1. palladium indium arsenide Pd5InAs (space group P4/mmm, tetragonal): r2SCAN magnetic moment 0.00 μB/atom
2. titanium(IV) carbonate (space group P2_1/c, monoclinic): DD-r2SCANH excess of the least direct gap over the band gap by DD-r2SCANH 0.15 eV
3. titanium vanadium nitride TiV2N (space group C222_1, orthorhombic), (130) surface: r2SCAN surface energy 2.93 J/m2
4. La10Si8O3 (space group P6/mmm, hexagonal): r2SCAN density 5.65 g/cm³, energy above competing phases 8 meV/atom, cohesive energy 5.54 eV/atom, states at Fermi level 0.50 per eV per atom
5. NiZr4O3(PO4)(P2O7)3 (space group P1): r2SCAN calculated band gap 1.02 eV
6. calcium scandium telluride CaSc2Te4 (space group P2/m, monoclinic): the study of doping limits (r2SCAN+rVV10, against HSE06's band edges) n-type doping limit below the conduction-band bottom -0.13 eV, p-type doping limit above the valence-band top -0.06 eV
7. barium nickel silicide Ba2NiSi3 (space group P-62m, hexagonal), (10-10) surface, no spin: r2SCAN surface energy 0.74 J/m2
8. Cu2Ga2Te3S (space group C2, monoclinic): r2SCAN with spin-orbit coupling overall share of the valence edge's spins on one axis in r2SCAN 74 %, spin splitting at the conduction edge in r2SCAN 16 meV, linear coefficient of the conduction edge's spin splitting in r2SCAN 0.82 eV Å, share of Rashba's pattern in the conduction edge's spins in r2SCAN 96 %, share of the conduction edge's spins on one axis in r2SCAN 70 %, overall share of the conduction edge's spins on one axis in r2SCAN 70 %
9. aluminium monoselenide (space group P6_3/mmc, hexagonal): r2SCAN+rVV10 shear modulus 18 GPa, Young's modulus 46 GPa
10. Sm-Zr-Pt compound SmZrPt6 (space group Fm-3m, cubic): r2SCAN density 17.30 g/cm³, energy above competing phases 18 meV/atom, states at Fermi level 0.41 per eV per atom
11. lead tungsten oxide Pb2WO5 (space group C2/m, monoclinic): G0W0 with spin-orbit coupling calculated band gap 4.44 eV [experimental value: band gap = 3.9 eV (powder, UV/Vis reflectance absorption edge)]
12. Ag2MoBr6 (space group R-3): r2SCAN+rVV10 formation energy -0.56 eV/atom
13. 2H-tungsten(IV) selenide, bismuth dopant on a selenium site (Bi_Se): the study of a defect (r2SCAN+rVV10, against HSE06's band edges) defect's formation energy in mid-gap, under the growth that favours it 1.33 eV
14. Sr2Ag3In (space group Cm): r2SCAN volume 26.6 Å³/atom
15. ZrVO4 (space group P2/c), (010) surface, on: anion, u: V 3: r2SCAN+U with 3 eV on V adsorption energy of H on an anion -1.41 eV
16. t-sodium tetrathioantimonate: r2SCAN electronic permittivity by r2SCAN 4.39
17. Zn2AsI (space group I-42d, tetragonal): the study of doping limits (r2SCAN+rVV10, against HSE06's band edges) n-type doping limit below the conduction-band bottom 0.79 eV, p-type doping limit above the valence-band top 0.28 eV
18. zinc gold gallium sulfide Zn3AuGaS5 (space group P1, triclinic): the study of doping limits (r2SCAN, against HSE06's band edges) n-type doping limit below the conduction-band bottom 1.637 eV, p-type doping limit above the valence-band top 1.19 eV
19. Sc3CO2 (space group C2/m, monoclinic): r2SCAN density 4.28 g/cm³, energy above competing phases -45 meV/atom, cohesive energy 6.79 eV/atom, states at Fermi level 0.22 per eV per atom
20. CsLiTeO4 (space group I-4, tetragonal): r2SCAN magnetic moment 0.00 μB/atom
21. BaPbP (space group P4/nmm): r2SCAN formation energy -0.85 eV/atom
22. Ca-Zn compound Ca5Zn3 (space group I4/mcm, tetragonal): r2SCAN density 2.80 g/cm³, energy above competing phases -2 meV/atom, cohesive energy 2.05 eV/atom, states at Fermi level 0.89 per eV per atom
23. (102)-oriented MgGa2SiAs4 surface (space group I-42m, tetragonal): RPBE (remark: on (102), N next to Si, H to As) barrier to splitting gaseous NH3 in RPBE 0.14 eV, barrier to splitting adsorbed NH3 in RPBE 1.05 eV, transition-state energy for splitting NH3 in RPBE 0.138 eV, energy of NH3's fragments side by side in RPBE -0.51 eV
24. nickel disilicide (space group Fm-3m, cubic): r2SCAN mean energy of a set of vacancies 0.70 eV
25. Sr8Cr7O28(SeO4) (space group P1, triclinic): r2SCAN formation energy -2.46 eV/atom
26. Pd-Au compound PdAu (space group R-3m, rhombohedral): r2SCAN+rVV10 density 15.81 g/cm³, energy above competing phases 36 meV/atom, cohesive energy 4.20 eV/atom, states at Fermi level 0.57 per eV per atom
27. cesium copper zirconium selenide CsCuZrSe3 (space group Cmcm, orthorhombic): r2SCAN+rVV10 magnetic moment 0.00 μB/atom
28. 2H-zinc(II) sulfide, interstitial oxygen atom (O_i): r2SCAN, against HSE06's band edges defect's donor level, below the conduction-band bottom 2.91 eV, defect's acceptor level, above the valence-band top 2.37 eV, defect's deepest level, from the nearer band edge 1.07 eV
29. beta-SrSi2 (space group I41/amd), (101) surface: r2SCAN work function 2.28 eV
30. Th-Co-Tl compound Th2Co2Tl (space group Cmmm, orthorhombic): r2SCAN+rVV10 magnetic moment 0.00 μB/atom
31. Sr2CuAl7 (space group P4mm): r2SCAN density 3.37 g/cm³, energy above competing phases 7 meV/atom, cohesive energy 3.55 eV/atom, states at Fermi level 0.27 per eV per atom
32. Ag4TeSe5 (space group P-1): r2SCAN+rVV10 density 6.57 g/cm³, energy above competing phases 54 meV/atom, cohesive energy 2.91 eV/atom